DFT results

At the r2SCAN+D4 level, TaSbO4 (C2/c) shows a ρ_calc of 7.51 g/cm3 and an energy above the lowest-energy combination of other phases of 7 meV/atom. As measured, TaSbO4 (stibiotantalite, Pna21) has a density of 7.53 g/cm³. At the r²SCAN level, β-Fe2O(PO4) (I41/amd) shows a spin polarisation of the current along its most favourable direction of 93 %, a maximum altermagnetic splitting ΔE_max of 0.78 eV, a mean altermagnetic band splitting of 0.287 eV and an energy gain of the most stable altermagnetic configuration over the lowest non-altermagnetic one of 39.9 meV per magnetic atom. According to r²SCAN, Be4CoNb (P6/mmm) has a volume per atom of 10.0 Å^3/atom. According to r²SCAN, AuPd2BaSb (P4/nmm) has a volume per atom of 24.0 Å^3/atom. According to GGA-PBE, Bi3Au4Cs13 (R3) has an enthalpy of formation of -0.33 eV per atom. At the GGA-PBE level, Zr4CrSi3 (I4/mcm) shows a ρ_calc of 5.96 g/cm3, an energy above the lowest-energy combination of other phases of 86 meV/atom, a cohesive energy (E_coh) of 6.04 eV per atom and a DOS(EF) of 0.57 per eV per atom. At the r2SCAN0 level, olivine lithium magnesium phosphate shows a volume per atom of 9.8 Å^3/atom. When it is measured, the volume is 10.05 Å³/atom (diffraction). According to r2SCAN+rVV10, Sc2CBr2 (P-3m1) has a magnetic moment of 0.00 μB/atom.